DFT results

According to AM05, Pb2ZrTiO6 in P4mm (-0.8% biaxial strain in the (001) plane) has a volume of 13.5 Å³/atom. According to DFT-r2SCAN, Zr3Si2 in P4/mbm has a volume of 18.7 Å³/atom. At the Tersoff (force field) level, GeSi11 in C2, No. 5 shows a volume of 20.2 Å³/atom. According to SevenNet-l3i5 (machine-learned potential), AlTa3C2 MAX phase has a volume of 13.4 Å³/atom. Measurements on it find a volume of 13.18 Å³/atom (293 K, diffraction). According to GFN1-xTB (tight binding), ordered AlP0.75As0.25 in Pm, No. 6 (+1.5% biaxial strain in the (100) plane) has a volume of 21.9 Å³/atom. At the PBE+U level, ordered Mg0.5Zn0.5Te in P3m1, No. 156 shows a volume of 31.8 Å³/atom. According to DFT (LDA), SnCdS2 in P4mm, No. 99 has a volume of 22.6 Å³/atom. At the DFT-PBEsol level, SbFeO3 in R3c, No. 161 shows a volume of 12.3 Å³/atom. According to r2SCAN+rVV10, ordered ZrS0.5Se0.75Te0.75 in P3m1, No. 156 has a volume of 26.9 Å³/atom. At the DFT-PBEsol level, Mo2WHfN4 in P3m1, No. 156 (at 10 GPa) shows a volume of 10.0 Å³/atom. At the PET-OMat-S (machine-learned potential) level, Hf3GeO8 in Immm, No. 71 shows a volume of 12.0 Å³/atom. According to MACE-MPA-0 (machine-learned potential), HfCrCN in Cm, No. 8 has a volume of 10.0 Å³/atom. At the SevenNet-l3i5 (machine-learned potential) level, ordered Ba0.5Ca0.5ZrO3 in Imm2, No. 44 shows a volume of 14.5 Å³/atom. At the DFT-r2SCAN level, fluoroperovskite CaTlF3 shows a volume of 17.6 Å³/atom. At the DFT-PBE level, FeAsCl in Pmn2_1, No. 31 shows a volume of 16.8 Å³/atom. At the MEAM (force field) level, Ni5Fe2 in C2/m, No. 12 (+4.5% biaxial strain in the (001) plane) shows a volume of 11.8 Å³/atom.